We ran GGA-PBE on Ba2Sn (space group Pnma) (+4.5% uniaxial strain along [001]) and found that its volume is 45.6 Å³ per atom. When ordered Hf<sub>0.5</sub>Zr<sub>0.5</sub>O<sub>2</sub> (space group P-4m2) (+2.4% uniaxial strain along [001]) is calculated with GGA-PBEsol, the lattice constant a is 3.560 Å, the lattice constant c is 5.278 Å, the density is 8.283 g/cm³, the mean distance to the nearest neighbour is 2.058 Å, the shortest distance from O to its first shell of neighbours is 2.052 Å and the longest distance from O to its first shell of neighbours is 2.064 Å. When CoVSi (space group F-43m) (+1% uniaxial strain along [001]) is calculated with AM05, the calculated smallest direct gap is 0.974 eV. We ran GGA-PBEsol on ScTaO<sub>4</sub> (scandium orthotantalate) (space group Cmc2<sub>1</sub>) (remark: doubtful) and found that its electron effective mass is 2.08 electron masses. We ran GGA-PBEsol on TlInPt (space group F-43m) and found that its density is 12.53 g/cm³, its mean distance to the nearest neighbour is 2.808 Å, its lattice constant a is 6.484 Å and its mean distance from the Tl site to its 4 nearest neighbours is 2.808 Å. Experiment gives Cu2ZnSnSe4 (I-42m) a volume of 22.93 Å³/atom (diffraction). When Cu<sub>2</sub>ZnSnSe<sub>4</sub> (copper zinc tin selenide) (space group I-42m) is calculated with GGA-PBE, the volume is 23.9 Å³ per atom. Measurements on HfO2 (monoclinic, P21/c) find a formation enthalpy of -1144.7 kJ/mol (298 K). When rutile HfO2 (space group P42/mnm) is calculated with vdW-DF-cx, the formation energy is -3.71 eV per atom. When ZrLi<sub>4</sub>S<sub>3</sub>O (space group Cmc2<sub>1</sub>) (+0.8% uniaxial strain along [100]) is calculated with GGA-PBE, the lattice constant a is 9.854 Å, the lattice constant b is 8.802 Å, the lattice constant c is 7.390 Å, the density is 2.396 g/cm³, the mean distance to the nearest neighbour is 2.165 Å and the shortest distance from O to its first shell of neighbours is 1.967 Å. We ran GGA-PBE on NiIrRu<sub>2</sub> (space group P2/m) (at 20 GPa) and found that its volume is 12.6 Å³ per atom. We ran GFN1-xTB (tight binding) on ordered MoS<sub>0.25</sub>Se<sub>1.5</sub>Te<sub>0.25</sub> (space group Pm) (remark: doubtful: it relaxed to a cell whose proportions differ from the given one's by over 8%) and found that its volume is 19.8 Å³ per atom. We ran r²SCAN on VHfN<sub>2</sub> (space group P-6m2) and found that its density of states within about 0.2 eV of the Fermi level is 0.493 states/eV per atom and its mean Fermi velocity is 2.955 10⁵ m/s. We ran GGA-PBE on Nb<sub>3</sub>Hf<sub>5</sub>N<sub>8</sub> (space group P2/m) and found that its volume is 11.4 Å³ per atom. When Cu2HgSnS4 (space group I-4) is calculated with PET-OMat-S (machine-learned potential), the volume is 21.9 Å³ per atom. We ran optB88-vdW on ZrHf<sub>2</sub>Se<sub>5</sub>Te (space group Cm) (+3% biaxial strain in the (100) plane) and found that its energy relative to the unstrained cell is 8.584 meV/atom and its mean in-plane stress, positive in tension is 1.655 GPa. When InBi<sub>3</sub>N<sub>4</sub> (space group Pm-3m) is calculated with PET-MAD-S 1.6 (machine-learned potential), the shear modulus (Hill average) is 77.73 GPa, the Young's modulus (Hill average) is 198.3 GPa, the elastic constant C11 is 269.5 GPa, the elastic constant C12 is 86.19 GPa and the elastic constant C44 is 69.64 GPa. We ran GGA-PBE on PbLiN (space group P4<sub>2</sub>/mmc) (at 4.5 GPa) and found that its change in volume is -6.569 %. When ordered In<sub>0.25</sub>Ga<sub>0.75</sub>Se<sub>0.75</sub>S<sub>0.25</sub> (space group P3m1) (+2.4% biaxial strain in the (0001) plane) is calculated with PBE+D3(BJ), the lattice constant a is 3.885 Å, the lattice constant c is 15.82 Å, the density is 4.762 g/cm³, the mean distance to the nearest neighbour is 2.501 Å, the shortest distance from Ga to its first shell of neighbours is 2.450 Å and the longest distance from Ga to its first shell of neighbours is 2.629 Å. When rock-salt potassium bromide is calculated with PBE+D3, the hole mass (harmonic mean over directions) is 1.429 m_e. When ordered W<sub>0.75</sub>Mo<sub>0.25</sub>S<sub>0.5</sub>Se<sub>1.5</sub> (space group P3m1) (+2.4% uniaxial strain along [11-20]) is calculated with PET-OMat-S+D3(BJ) (machine-learned potential), the volume is 19.6 Å³ per atom. We ran HSE on rhombohedral AlBiO<sub>3</sub> and found that its calculated band gap is 4.10 eV. We ran GFN1-xTB (tight binding) on ordered Sn<sub>0.25</sub>Si<sub>0.75</sub> (space group P-4m2) and found that its volume is 24.1 Å³ per atom. We ran RPBE on ordered Sc<sub>0.5</sub>Al<sub>0.5</sub>N (space group P-6m2) and found that its hole mass (harmonic mean over directions) is 0.377 m_e. When CSiO<sub>4</sub> (space group F-43m) is calculated with GGA-PBEsol, the formation energy is -1.77 eV per atom. We ran LDA on Nb2W2Mo (space group I4/mmm) (+1.5% biaxial strain in the (001) plane) and found that its lattice constant a is 3.217 Å, its lattice constant c is 15.76 Å, its density is 13.23 g/cm³, its mean distance to the nearest neighbour is 2.746 Å, its shortest distance from Mo to its first shell of neighbours is 2.759 Å and its longest distance from Mo to its first shell of neighbours is 2.759 Å. When InBe<sub>2</sub>N<sub>2</sub>Cl (space group P-6m2) is calculated with r²SCAN (remark: doubtful), the hole mass (harmonic mean over directions) is 0.874 m_e. When Cs2CuAsF6 (space group P4/mmm) is calculated with SevenNet-0 (machine-learned potential), the shear modulus (Hill average) is 15.31 GPa, the Young's modulus (Hill average) is 39.83 GPa, the elastic constant C11 is 83.05 GPa, the elastic constant C12 is 39.43 GPa, the elastic constant C13 is 21.40 GPa and the elastic constant C33 is 27.77 GPa. When Mo<sub>4</sub>NbEr (space group F-43m) is calculated with GGA-PBEsol, the density is 10.09 g/cm³, the mean distance to the nearest neighbour is 2.807 Å, the lattice constant a is 7.513 Å and the mean distance from the Er site to its 16 nearest neighbours is 3.149 Å. When Al<sub>2</sub>GaSb<sub>2</sub>As (space group P3m1) is calculated with PET-OMat-S (machine-learned potential), the volume is 27.8 Å³ per atom. We ran HSE on Zn<sub>3</sub>Sr<sub>2</sub>BaO<sub>6</sub> (space group C2) and found that its calculated smallest direct gap is 4.036 eV. When MoTaCSi (space group R3m) is calculated with r²SCAN, the volume is 13.6 Å³ per atom. We ran GGA-PBE on CoFeSi<sub>4</sub> (space group R-3m) (+2.4% biaxial strain in the (0001) plane) and found that its density of states within about 0.2 eV of the Fermi level is 0.593 states/eV per atom and its mean in-plane stress, positive in tension is 6.462 GPa. When CdCa<sub>3</sub>Rb<sub>4</sub>Cl<sub>12</sub> (space group Im-3m) (+1.5% uniaxial strain along [001]) is calculated with LDA, the electron effective mass is 0.45 electron masses.